ordered Cd0.5Zn0.5Ga2O4 (No. 216), on the lattice of CdZnIn4O8; WC; calculated minimum vertical band gap 0.976 eV
ordered Mg0.6Zn0.4O (No. 166); HSEsol; calculated minimum vertical band gap 4.643 eV
ordered Sn0.5Ge0.5O2 (No. 65), -2% biaxial strain in the (001) plane; GW (G₀W₀@PBE); calculated minimum vertical band gap 2.947 eV
NaLaZn2Cd2P4 (No. 6), +1% uniaxial strain along [010]; HSE06@PBE; calculated minimum vertical band gap 1.259 eV
h-boron nitride, +1.12% shear strain between [1-100] and [11-20]; GFN1-xTB (tight binding); calculated minimum vertical band gap 3.349 eV; vs experimental value: BN (hexagonal (layered), P63/mmc): smallest direct gap = 6.42 eV (film, 300 K, photocurrent excitation spectroscopy)
K2NaAsCl6 (No. 225), at 1 GPa; HSE06@PBE; calculated minimum vertical band gap 4.258 eV
Pb2P2S7 (No. 5), -0.5% uniaxial strain along [001]; PBEsol; calculated minimum vertical band gap 1.862 eV
ZnBi2O6 (No. 31), -2.4% uniaxial strain along [010]; PBE (remark: doubtful: the gap is so narrow that the bands may be crossed or inverted); calculated minimum vertical band gap 0.102 eV; vs experimental value: unstrained ZnBi2O6 (P42/mnm): optical gap = 1.53 eV (diffuse reflectance)
ordered BiTe0.5Se0.5 (No. 156), +1% uniaxial strain along [11-20]; LDA (remark: doubtful: the gap is so narrow that the bands may be crossed or inverted); calculated minimum vertical band gap 0.083 eV
tungsten disulfide (WS2) (No. 194); r²SCAN+D3(BJ)-ATM; calculated minimum vertical band gap 1.890 eV; vs experimental value: smallest direct gap = 1.97 eV (spectroscopic ellipsometry)
Pb3Si3N8 (No. 146); PBE; calculated minimum vertical band gap 0.419 eV
AlYO3 (P3m1); GW (G₀W₀@PBE); calculated minimum vertical band gap 4.676 eV